Q: What does r2SCAN give for a substitutional iron impurity at the silicon site in orthorhombic N$_2$SiZn (dopant: Fe, 25%)?
A: The total spin moment m$_s$ of the cell is 4 Bohr magnetons and the highest spin moment of any atom is 3.263 Bohr magnetons.

Task: estimate the r2SCAN result for the (100) surface of Ge11C (C2) (12.2 Å film).
Answer: vacuum work function 4.5 eV

Q: What does r2SCAN give for wurtzite InP?
A: The lattice constant a is 4.168 Å and the cell length c is 6.845 Å.
Experiment gives InP (P63mc) a = 4.142, c = 6.801 Å (nanostructure, X-ray diffraction).

Task: estimate the r2SCAN result for Cu substituting for Ru (site 1 of 4) in Ru4Ir5Co3 (P3m1) (25% Cu).
Answer: density of states N(E) averaged over approximately E$_F$ ± 0.4 eV 0.920 states/eV per atom, spin polarization P close to the Fermi level -3.99 %, total spin moment m$_s$ of the cell 6.163 Bohr magnetons and highest spin moment of any atom 1.872 Bohr magnetons

Q: What does HSE06 give for the (110) surface of ScZrZn2 (Fm-3m) (11.6 Å film)?
A: The density of states N(E) averaged over approximately E$_F$ ± 0.2 eV is 0.585 states/eV per atom.

Task: estimate the SCAN+rVV10 result for a two-dimensional (2D) nanosheet of InSSbSe$_2$ (remark: doubtful).
Answer: electron affinity χ 4.5 eV

Q: What does PBEsol give for a neutral Se vacancy (next to 2 Cd, 2 Pb and 2 Sn) in Pb3CdSn2Se6 (P1) (24-atom cell, from the pure elements)?
A: The formation energy is 2.1 eV.

Q: What does HSEsol give for a (010)-cut slab of CaMgO$_2$ (thickness ≈ 9 Å, Cd substituted for the outermost Mg)?
A: The calculated lowest direct bandgap is 3.948 eV.

Q: What does PBEsol give for a substitutional lithium impurity at the copper site (4-fold site) in Ba$_2$Cu$_3$O$_5$ (C2/m, no. 12) (sublattice concentration 1/15)?
A: The energy of substitution is -1.3 eV.

Q: What does r2SCAN+rVV10 give for a two-dimensional (2D) nanosheet of Cl$_2$CoO$_8$ (R$\bar{3}$, no. 148) (2-layer-thick film)?
A: The electron affinity χ is 5.8 eV.

Q: What does PBEsol give for the (100) surface of GaAl4P2As3 (I-4m2) (7.9 Å film)?
A: The electron affinity χ is 4.4 eV.

Q: What does revTPSS give for the CrFrSe$_2$(11$\bar{2}$0) surface (R3m, no. 160) (5.8 Å thick film)?
A: The net magnetic moment μ is 0.8 μ_B/atom.

Task: estimate the r2SCAN result for the (100) orthorhombic CuGa2AsSe2 surface (Cmc21) (11.9 Å film).
Answer: calculated lowest direct bandgap 0.819 eV

Q: What does PET-OMat-S (machine-learned potential) give for AgCu$_2$In$_2$Ni (P3m1, no. 156)?
A: The cell volume per atom is 16 Å³ per atom.

Q: What does PBEsol give for BaIn$_2$P$_2$Sr (Imma, no. 74)?
A: The calculated density is 4.818 g/cm^3, the average nearest-neighbour interatomic distance is 2.673 Å, the lattice constant a is 6.196 Å, the lattice constant b is 6.228 Å, the cell length c is 18.45 Å and the Sr–neighbour distance averaged over the 5 closest atoms is 3.099 Å.

Q: What does PBEsol give for B20 MnSi (P213)?
A: The net magnetic moment μ is 0.5 μ_B/atom.
In experiments on it, the saturation moment per atom is 0.2 μB (B20, spontaneous moment per Mn; helimagnetic in zero field).

Q: What does optB86b-vdW give for a substitutional silicon impurity at the tellurium site (3-fold site) in Bi$_2$GeTe$_4$ (R$\bar{3}$m, no. 166) (dopant: Si, 6.25%)?
A: The total spin moment m$_s$ of the cell is 0.010 Bohr magnetons and the highest spin moment of any atom is 0.001 Bohr magnetons.

Task: estimate the LDA result for a neutral hafnium-site vacancy (6-fold site) in C$_3$GeHf$_4$ (P6$_3$/mmc, no. 194) (48-atom supercell, referenced to the pure elements) (remark: doubtful: it includes the strain energy of another functional's geometry).
Answer: formation energy 8.9 eV

Task: estimate the HSE06 result for the C$_5$Hf$_4$Ti(100) surface (I4/m, no. 87) (10.8 Å thick film).
Answer: calculated energy gap 0.0 eV

Q: What does HSE06 give for the (100) surface of Ag4Cu (P4/nmm) (4.3 Å film)?
A: The calculated energy gap is 0.0 eV.

Q: What does LDA give for the (101) surface of Sc5Au4In (P4/mmm) (6.6 Å film)?
A: The density of states N(E) averaged over approximately E$_F$ ± 0.2 eV is 1.051 states/eV per atom.

Q: What does r2SCAN give for the HfLa$_2$MgO$_6$(11$\bar{2}$0) surface (R$\bar{3}$, no. 148) (5.7 Å thick film) (remark: doubtful: the reference from which the result counts may be unsound)?
A: The specific surface energy is 1.1 J/m^2.

Task: estimate the HSE06 result for AuO$_2$Sr (R$\bar{3}$m, no. 166).
Answer: calculated energy gap 0.0 eV

Task: estimate the HSE06 result for a neutral silicon-site vacancy in AgPt$_5$Si (P4/mmm, no. 123) (28 atoms per supercell).
Answer: density of states N(E) averaged over approximately E$_F$ ± 0.4 eV 0.562 states/eV per atom

Q: What does LDA give for Si substituting for C in Y2CI2 (R-3m) (1 in 7) (remark: doubtful: it includes the strain energy of another functional's geometry)?
A: The energy of substitution is -0.3 eV.

Task: estimate the HISS result for the GeO$_2$(001) surface (C2/m, no. 12) (15.1 Å thick film) (remark: doubtful: it includes the strain energy of another functional's geometry).
Answer: specific surface energy 0.7 J/m^2

Task: estimate the LDA result for F$_8$Ge$_2$Sn (C2/m, no. 12).
Answer: hole effective mass m$_h$* harmonically averaged over directions 1.907 m0

Q: What does r2SCAN give for the AuPSr(11$\bar{2}$0) surface (P$\bar{6}$m2, no. 187) (6.4 Å thick film)?
A: The average nearest-neighbour interatomic distance is 2.632 Å, the distance between the top and bottom atomic planes of the slab is 4.525 Å and the min. internuclear distance is 2.404 Å.

Task: estimate the LDA result for a neutral bismuth-site vacancy in BiNa$_2$SbTe$_4$ (P2/m, no. 10) (32-atom supercell, referenced to the pure elements).
Answer: formation energy 3.1 eV

Task: estimate the PBEsol result for As$_2$GaIn$_3$N$_2$ (Cm, no. 8).
Answer: isotropic shear modulus μ (Hill approximation) 36.75 GPa, aggregate Young's modulus Y (VRH) 96.77 GPa, ν (Hill average) 0.317, hardness (Vickers, empirical estimate) 5.549 GPa, longitudinal sound velocity v$_l$ (polycrystalline) 4.681 km/s and transverse elastic wave velocity in the polycrystal 2.425 km/s

Task: estimate the r2SCAN+D3(BJ)-ATM+SOC result for the Cs$_2$F$_6$Ti(110) surface (Fm$\bar{3}$m, no. 225) (6.4 Å thick film).
Answer: electron affinity χ 3.0 eV

Q: What does LDA give for a neutral antimony-on-selenium antisite (next to 1 Al and 2 Sb) in AlSbSe$_4$ (C2/m, no. 12) (36 atoms per supercell)?
A: The density of states N(E) averaged over approximately E$_F$ ± 0.4 eV is 0.371 states/eV per atom.